DFT results

V<sub>4</sub>AgCuC<sub>2</sub> in #187 by PBEsol (remark: without LO-TO splitting) → highest optical phonon frequency at Γ 740 1/cm
WTi<sub>3</sub>N<sub>4</sub> in #25 by MACE-MPA-0 (machine-learned potential) (remark: without LO-TO splitting) → highest optical phonon frequency at Γ 532 1/cm
Li<sub>2</sub>GeS<sub>3</sub> in #44 by PBEsol (remark: without LO-TO splitting) → highest optical phonon frequency at Γ 428 1/cm
Nb<sub>5</sub>VCN<sub>5</sub> in #156 by PBEsol (remark: without LO-TO splitting) → highest optical phonon frequency at Γ 695 1/cm
Mn<sub>3</sub>V<sub>2</sub>O<sub>8</sub> in #2, constrained to the Zn<sub>3</sub>V<sub>2</sub>O<sub>8</sub> lattice by CHGNet 0.3.0 (machine-learned potential) (remark: without LO-TO splitting) → highest optical phonon frequency at Γ 749 1/cm
anatase TiO<sub>2</sub> by PBEsol (remark: without LO-TO splitting) → highest optical phonon frequency at Γ 618 1/cm [experiment: highest zone-centre phonon = 639 cm⁻¹ (anatase, powder, Raman)]
SrPtGe<sub>3</sub> in #107, +2.4% strain applied along the [001] axis by r2SCAN (remark: without LO-TO splitting) → highest optical phonon frequency at Γ 221 1/cm
Zr<sub>3</sub>Si<sub>3</sub>N<sub>8</sub> in #166 by HISS+SOC (remark: without LO-TO splitting) → highest optical phonon frequency at Γ 947 1/cm
V4Nb3 in I4/mmm by PBEsol (remark: without LO-TO splitting) → highest optical phonon frequency at Γ 250 1/cm
Cd<sub>4</sub>SeTe<sub>3</sub> in #121 by PET-OMAD-S (machine-learned potential) (remark: without LO-TO splitting) → highest optical phonon frequency at Γ 172 1/cm
Sc<sub>4</sub>BiSb<sub>3</sub> in #65 by MACE-MPA-0 (machine-learned potential) (remark: without LO-TO splitting) → highest optical phonon frequency at Γ 224 1/cm
Cu4O3 in I41/amd by MACE-MPA-0 (machine-learned potential) (remark: without LO-TO splitting) → highest optical phonon frequency at Γ 569 1/cm [experiment: Cu4O3 (I41/amd): highest zone-centre phonon = 651 cm⁻¹ (film, micro-Raman)]
Be<sub>3</sub>MgS<sub>2</sub>Se<sub>2</sub> in #160 by r2SCAN (remark: without LO-TO splitting) → highest optical phonon frequency at Γ 618 1/cm
LaYPt<sub>2</sub> in #38 by MACE-MPA-0 (machine-learned potential) (remark: without LO-TO splitting) → highest optical phonon frequency at Γ 130 1/cm
Sr<sub>2</sub>Ca<sub>2</sub>SbBiO in #107, -2% strain applied along the [001] axis by PBEsol (remark: without LO-TO splitting) → highest optical phonon frequency at Γ 293 1/cm
BaSrSi<sub>4</sub> in #71 by PBEsol (remark: without LO-TO splitting) → highest optical phonon frequency at Γ 425 1/cm
chalcopyrite AgGaTe<sub>2</sub>, -1.5% biaxial strain parallel to (110) by PBEsol (remark: without LO-TO splitting) → highest optical phonon frequency at Γ 206 1/cm
LuGa4N5 in I4/m by PBEsol (remark: without LO-TO splitting) → highest optical phonon frequency at Γ 664 1/cm
YCuTe<sub>2</sub> in #156 by PBEsol (remark: without LO-TO splitting) → highest optical phonon frequency at Γ 184 1/cm
Mg<sub>6</sub>S<sub>5</sub> in #12 by r2SCAN (remark: without LO-TO splitting) → highest optical phonon frequency at Γ 359 1/cm
rock-salt ScN in Fm-3m, -1.5% biaxial strain in the (110) plane by optB88-vdW (remark: without LO-TO splitting) → highest optical phonon frequency at Γ 329 1/cm [experiment: ScN (Fm-3m): highest zone-centre phonon = 340.7 cm⁻¹ (film, spectroscopic ellipsometry)]
Cs<sub>5</sub>AgCl<sub>4</sub> in #139, +1.6% strain applied along the [001] axis by PET-MAD-S 1.6 (machine-learned potential) (remark: without LO-TO splitting) → highest optical phonon frequency at Γ 131 1/cm
HfZr2 in P6/mmm, -1.5% biaxial strain in the (0001) plane, other dimensions held by PBEsol (remark: without LO-TO splitting) → highest optical phonon frequency at Γ 176 1/cm
Ba<sub>3</sub>SrTa<sub>2</sub>O<sub>9</sub> in #164, +2.4% biaxial strain parallel to (10-10) by PET-OMat-S (machine-learned potential) (remark: without LO-TO splitting) → highest optical phonon frequency at Γ 789 1/cm
MgSnAsSb in #160 by r2SCAN (remark: without LO-TO splitting) → highest optical phonon frequency at Γ 303 1/cm
InGa<sub>2</sub>P<sub>3</sub> in #119, pressure: 2 GPa by r2SCAN (remark: without LO-TO splitting) → highest optical phonon frequency at Γ 374 1/cm
CsCl-type RhIn, -2% biaxial strain parallel to (001) by r2SCAN (remark: without LO-TO splitting) → highest optical phonon frequency at Γ 182 1/cm
Sr<sub>2</sub>CoO<sub>3</sub> in #71 by CHGNet 0.3.0 (machine-learned potential) (remark: without LO-TO splitting) → highest optical phonon frequency at Γ 397 1/cm
CdHgSe2 in R3m by PBEsol (remark: without LO-TO splitting) → highest optical phonon frequency at Γ 185 1/cm
SeAt in #2 by PET-MAD-S 1.6+D3(BJ) (machine-learned potential) (remark: doubtful: it relaxed to a cell whose proportions differ from the given one's by over 8%; without LO-TO splitting) → highest optical phonon frequency at Γ 253 1/cm
MnFePt in #44 by PBEsol (remark: not the ground state; doubtful: the cells may be in different spin or electronic states, so their differences needn't come from the stated change; without LO-TO splitting) → highest optical phonon frequency at Γ 273 1/cm
SnPb2SiO8 in Immm by PBEsol (remark: without LO-TO splitting) → highest optical phonon frequency at Γ 731 1/cm